- YCo3Ga2 in P6/mmm: r2SCAN V/N 15 Å³/atom [measured: volume = 15.18 Å³/atom (diffraction)]
- Ti3MnIr2 in P4/mmm: r2SCAN V/N 14 Å³/atom
- ZrAuZn in Immm: r2SCAN V/N 18 Å³/atom
- Ni14FeNb in #123: r2SCAN V/N 11 Å³/atom